Calculated properties

Calculations on the Au_Bi defect (site 2 of 2) in rhombohedral BaBiO3 in R-3 (1-in-6 replacement) with DFT-LDA (remark: doubtful: it includes the strain energy of another functional's geometry) yield a substitutional energy of 3.01 eV.

Calculations on the Mo_In defect in thortveitite-type In2Si2O7 (1-in-6 replacement) with r2SCAN meta-GGA (remark: doubtful: two programs disagree under PBEsol) yield a largest atomic spin magnetic moment of 1.959 μB.

Calculations on the (001) Hf2TiO6 surface in P42/mnm (film thickness 4.7 Å) with HSE06 hybrid DFT yield a calculated direct gap E_g,dir of 3.394 eV.

With DFT (PBEsol), we obtain for the V_Cr[0] defect in KFeCr2O8 in C2/m (36-atom cell, μ_i = μ_i(pure element)) (remark: not the ground state) a defect formation enthalpy ΔH_f of 8.40 eV.

Calculations on Nb4Co3Ni3Al2 in Pm with DFT (PBEsol) yield a heat of formation of -0.35 eV/atom.

With r2SCAN meta-GGA, we obtain for the Sn_Ge[0] defect in Sr2SnGe2 in P4/mbm (simulation box of 30 atoms) a density of states N(E) averaged over approximately E_F ± 0.4 eV of 0.414 states/eV per atom.

With DFT (PBEsol), we obtain for La substituting for Hf (12-fold site) in Hf5Te4 in I4/m (1 in 15) a density of states N(E) averaged over approximately E_F ± 0.4 eV of 0.591 states/eV per atom.

Calculations on the (11-20) SrMg2Zn2In2 surface in R-3m (film thickness 9.2 Å) with r2SCAN meta-GGA yield a work function of 3.79 eV.

With DFT (PBEsol), we obtain for Ca2PdPtO6 in P312 a K_0 of 106 GPa.

With DFT (PBEsol), we obtain for the (0001) surface of Ag3Al4 in R-3m (15.2 Å film) a density of states N(E) averaged over approximately E_F ± 0.2 eV of 0.367 states/eV per atom.

Calculations on the As_S defect in K2Li2SSe in P4mm (1-in-4 replacement) with DFT-LDA (remark: doubtful: it includes the strain energy of another functional's geometry) yield a substitutional energy of 3.36 eV.

With PBEsol+DMFT, we obtain for L12 CrPt3 in Pm-3m a largest persistent d-electron local moment in the paramagnet of 3.361 μB and a largest unscreened (instantaneous) d-shell local moment of 3.644 μB.

With AM05, we obtain for the In_Ga defect in Mg5GaSn in P4/mmm (1-in-8 replacement) (remark: doubtful) a density of states N(E) averaged over approximately E_F ± 0.4 eV of 0.293 states/eV per atom.

With HSE06 hybrid DFT, we obtain for the Si_S defect in 1T-TiS2 in P-3m1 (1-in-18 replacement) (remark: doubtful: it includes the strain energy of another functional's geometry) a substitutional energy of 4.33 eV.

Calculations on SnGe4S2Te3 in R3m with DFT (PBEsol) yield a heat of formation of -0.18 eV/atom.

With DFT-LDA, we obtain for Hf2TiRu in P4/mmm a density of states N(E) averaged over approximately E_F ± 0.4 eV of 1.177 states/eV per atom.

Calculations on the V_Hg[0] defect (site 4 of 7) in Hg7ZnSe3Te5 in Cm (48-atom cell, μ_i = μ_i(pure element)) with PBEsol+D3 (remark: doubtful: it includes the strain energy of another functional's geometry) yield a defect formation enthalpy ΔH_f of 1.62 eV.

With B1WC, we obtain for the Bi_Zn defect (site 2 of 6) in CdZn6S7 in R3m (1-in-18 replacement) a calculated widest gap in the density of states around E_F of 1.261 eV, a calculated energy gap between occupied and unoccupied states of 1.227 eV, a M_tot per cell of 1 μB and a largest atomic spin magnetic moment of 0.342 μB.

With MACE-MPA-0 (machine-learned potential), we obtain for BaCaSnAsP in Cmc21 a Hill shear modulus of 16.69 GPa, an E_Hill of 43.25 GPa, a highest zone-center phonon frequency of the computed cell of 227.0 1/cm, an enthalpy of mixing ΔH_mix from the Cmc21 end members BaCaSnAs2 and BaCaSnP2 of 14.21 meV/atom, a polycrystalline Poisson's ratio ν (Hill average) of 0.296 and a polycrystalline P-wave velocity of 3.584 km s⁻¹.

Calculations on LaYMg6 in P4/mmm with SevenNet-0 (machine-learned potential) yield a V/N of 25.5 A^3/atom.

With r2SCAN meta-GGA, we obtain for the (010) surface of Sr6GeN2 in C2/m (7.9 Å film) a mean nearest-neighbor separation of 2.579 Å, a separation of the film's two opposite outermost atomic planes of 6.220 Å and a shortest nearest-neighbor distance of 2.397 Å.

Measurements on ScNbO4 (P2/c) find an optical gap of 4.8 eV (from a fit with excitons, not a Tauc plot, at room temperature, by diffuse reflectance, on a powder). Calculations on ScNbO4 in Pnc2 with HSE06 hybrid DFT yield a calculated widest gap in the density of states around E_F of 5.019 eV and a calculated energy gap between occupied and unoccupied states of 5.019 eV.

Calculations on the H_i[0] defect in Nb2Mo3 in P4/mmm (simulation box of 40 atoms) with BEEF-vdW yield a density of states N(E) averaged over approximately E_F ± 0.4 eV of 0.598 states/eV per atom.

With HSE06 hybrid DFT, we obtain for Fe3Pd5 in P4/mmm a calculated band-gap energy of 0.00 eV.

Calculations on the Hg_Al defect in Sc3InAl2N6 in Pmmm (1-in-8 replacement) with DFT (PBEsol) (remark: doubtful) yield a M_tot per cell of 0.482 μB and a largest atomic spin magnetic moment of 0.071 μB.

With HSE06 hybrid DFT, we obtain for the (100) MnAuAg surface in I4mm (film thickness 8.3 Å) (remark: doubtful: it includes the strain energy of another functional's geometry) a surface energy γ of 1.15 J/m².

Calculations on the (100) BaCdAsF surface in P4/nmm (film thickness 10.9 Å) with WC yield a calculated direct gap E_g,dir of 1.083 eV.

Calculations on Mn4AuC2As in P-6m2 with DFT (PBEsol) yield a density of states N(E) averaged over approximately E_F ± 0.4 eV of 0.550 states/eV per atom, a spin polarisation of the electronic states near the Fermi level of -25.78 % and a largest atomic spin magnetic moment of 2.151 μB.

Calculations on a neutral Ta vacancy in K3TaSeTe3 in R3m (32-atom cell, from the pure elements) with r2SCAN meta-GGA yield a defect formation enthalpy ΔH_f of 3.26 eV.

With r2SCAN meta-GGA, we obtain for Ba2SrS3 in Immm a calculated direct gap E_g,dir of 2.785 eV.

With DFT-LDA, we obtain for the (110) TiNbMnRu surface in F-43m (film thickness 8.6 Å) a work function of 4.75 eV.

Calculations on a two-dimensional crystal of CrSiTe3 in R-3 (number of layers: 2) with rev-vdW-DF2 yield an ionization potential (IP) of 5.18 eV.